Calculated properties

r2SCAN gives Cs2K3NaO2Te (space group P-4m2) a mass density of 2.922 g/cc, a mean distance to the closest neighbouring atom of 2.717 Å, a lattice parameter a of 5.686 Å, a unit-cell parameter c of 9.944 Å and an average distance from the Na site to its 2 nearest neighbors of 2.169 Å.
PBE predicts that orthorhombic Rh2Sn (space group Pnma) (-1% uniaxial deformation along [010]) has a cell volume per atom of 16 A^3/atom. Experimentally, unstrained Rh2Sn (Pnma) has a volume of 15.94 Å³/atom (diffraction).
MACE-MPA-0 (machine-learned potential) predicts that trigonal Cd4Zn4S3Te5 (space group P3m1) has a cell volume per atom of 29 A^3/atom.
EAM (force field) predicts that D0a TaNi3 (+1% uniaxial deformation along [001]) has a ΔE vs. the undeformed cell of 0.682 meV per atom and an applied uniaxial stress (σ > 0 for tension) of 1.799 GPa.
MACE-MPA-0+D3(BJ) (machine-learned potential) predicts that rhombohedral MgGeN2 (space group R3m) ((0001) plane strained biaxially by -0.8%) has a cell volume per atom of 12 A^3/atom.
SevenNet-l3i5 (machine-learned potential) predicts that tetragonal BaCaZr2O6 (space group P4/mmm) has an enthalpy of formation of -3.1 eV/atom.
CHGNet 0.3.0 (machine-learned potential) gives CuPt-ordered InGaP2 (space group R3m) a lowest zone-center optical phonon frequency (negative if imaginary) of 48.13 1/cm.
LDA predicts that monoclinic PtNi3Ge2Si2 (space group Pm) ((100) plane strained biaxially by +2.4%) has a near-Fermi-level density of states (DOS, window half-width ≈ 0.2 eV) of 0.344 states/eV per atom.